| Formula | Symmetry | Case | Functional | Remark | Result | experiment |
|---|---|---|---|---|---|---|
| AlB2N3 | Cm | shear strain of +3.6% between the [010] and [100] directions | HSE06@PBE | - | calculated direct band gap 4.594 eV | - |
| 10H-SiC | P3m1 | +2% uniaxial strain along [1-100] | r²SCAN | - | direction-averaged hole mass mh (harmonic mean) 0.613 m0; E(ε) − E(0) 6.261 meV/atom; uniaxial stress (+ tensile, − compressive) 9.743 GPa | unstrained SiC (α, hexagonal, P63mc): hole mass 1 m_e |
| anti-Ruddlesden-Popper Ca4Sb2O | I4/mmm | +0.8% isotropic strain within the (001) plane | PBE+D3(BJ) | - | direction-averaged hole mass mh (harmonic mean) 0.258 m0; E(ε) − E(0) 1.197 meV/atom; average in-plane normal stress (+ tensile, − compressive) 0.934 GPa | - |
| ordered In1.5Ga0.5O3 | R3 | -0.75% isotropic strain within the (0001) plane | GGA-PBEsol | - | conduction-band effective mass 0.17 m0 | - |
| ordered Si0.5Sn0.5 | P63mc | - | GGA-PBEsol | - | V/N 26.9 Å³/atom | - |
| MgVPBr | Pmm2 | - | MACE-MPA-0 (machine-learned potential) | - | lowest zone-center optical phonon frequency (negative if imaginary) -75.44 cm-1 | - |
| LaScSb2O6 | R3m | - | GGA-PBE | doubtful | direction-averaged hole mass mh (harmonic mean) 2.656 m0 | - |
| NaCa2Nb3O10 | P4/mmm | - | MACE-MPA-0 (machine-learned potential) | - | V/N 14.7 Å³/atom | - |
| ZnCdGeSiO6 | R3 | +3% uniaxial strain along [0001] | r²SCAN | - | E(ε) − E(0) 4.190 meV/atom; uniaxial stress (+ tensile, − compressive) 4.015 GPa | - |
| HfTiN | Cmmm | uniaxial [010] strain of -2% | PET-OMAD-S (machine-learned potential) | - | E(ε) − E(0) 5.786 meV/atom; uniaxial stress (+ tensile, − compressive) -6.838 GPa | - |
| NbTi2W3N6 | P3m1 | at p = 7.5 GPa | MACE-MPA-0 (machine-learned potential) | - | V/N 9.9 Å³/atom | - |
| AsSb3Se2Te4 | R3m | - | PBE+D3(BJ) | - | E_f -0.11 eV atom⁻¹ | - |
| silicon(IV) selenide (SiSe2) | I-42d | - | PET-OMat-S+D3(BJ) (machine-learned potential) | without LO-TO splitting | highest-frequency Γ mode without LO–TO splitting 440 cm-1 | SiSe2 (bulk chain structure of edge-sharing tetrahedra, Ibam): highest zone-centre phonon 515 cm⁻¹ (Raman) |
| PbCdSSe | R3m | - | vdW-DF-C09 | - | conduction-band effective mass 0.21 m0 | - |
| C15 CaAl2 | - | at p = 2 GPa | LAK | - | N(E) within ~0.2 eV of EF 0.391 states/eV per atom | - |
| In2GaAlN4 | Cm | uniaxial [100] strain of +1.5% | GGA-PBE | - | d_max from N to its first coordination shell 2.200 angstrom; mean strain normal to the load axis -0.398 % | - |
| Mg2SnGeO6 | R3 | - | r²SCAN | - | V/N 10.4 Å³/atom | - |
| rhombohedral bismuth iron oxide | R3c | at p = 15 GPa | r²SCAN | - | largest atomic spin magnetic moment 3.912 Bohr magnetons | BiFeO3 (rhombohedrally distorted perovskite, R3c) at ambient pressure: ordered moment 4.11 μB (single crystal, for Fe) |
| ZrTi6PtSi8 | Pm | - | optB88-vdW | doubtful: it includes the strain energy of another functional's geometry | E_f -0.59 eV atom⁻¹ | - |
| PtNi3Si4 | R3 | - | r²SCAN+rVV10 | doubtful: it includes the strain energy of another functional's geometry | E_f -0.34 eV atom⁻¹ | - |
| TiIn | P4/mmm | - | LDA | - | N(E) within ~0.2 eV of EF 0.884 states/eV per atom; mean Fermi speed 3.449 10⁵ m/s | - |
| ordered In0.5Al0.5Sb | R3m | - | LAK | - | calculated Eg 0.85 eV | - |
| CsKH4SO5 | Cm | - | PBEsol+D3(BJ) | doubtful | direction-averaged hole mass mh (harmonic mean) 3.464 m0 | - |
| germanium-I | - | - | r²SCAN+rVV10 | without LO-TO splitting | highest-frequency Γ mode without LO–TO splitting 302 cm-1 | highest zone-centre phonon 300.5 cm⁻¹ (diamond cubic, 300 K, micro-Raman spectroscopy) |
| rock salt lithium iodide | - | -3% isotropic strain within the (001) plane | MACE-MPA-0+D3(BJ) (machine-learned potential) | - | V/N 24.5 Å³/atom | unstrained LiI (Fm-3m): volume 27.00 Å³/atom (diffraction) |
| PZT 60/40 (Pb5Zr3Ti2O15) | Cm | uniaxial [100] strain of +1% | GGA-PBEsol | - | cell length a 17.41 angstrom; lattice constant b 5.720 angstrom; unit-cell parameter c 7.140 angstrom; crystallographic density Dx 8.017 g/cc; ⟨dNN⟩ 2.054 angstrom; minimum distance from Pb to its nearest neighbors 2.406 angstrom | - |
| WHf2SiO8 | Pm | - | PET-OMat-S (machine-learned potential) | without LO-TO splitting | highest-frequency Γ mode without LO–TO splitting 843 cm-1 | - |
| zinc blende copper monochloride | - | - | GFN1-xTB (tight binding) | - | bulk modulus B 60 GPa | bulk modulus 39.3 GPa (sphalerite) |
| CuMnSb | I-4m2 | +2% biaxial strain in the (100) plane, other dimensions held | rev-vdW-DF2 | doubtful: the average over energy may be far from the value at the Fermi level itself, and can even change the other way | N(E) within ~0.4 eV of EF 0.416 states/eV per atom | - |
| tin ditelluride (SnTe2) | I-42d | - | PBE+D3 | - | V/N 37.9 Å³/atom | - |
| Rb4HgP2 | R-3m | - | LDA | - | direction-averaged hole mass mh (harmonic mean) 1.698 m0 | - |
| TiCo2Al | P4/mmm | +1% isotropic strain within the (001) plane | GGA-PBE | - | calculated Eg 0.00 eV | - |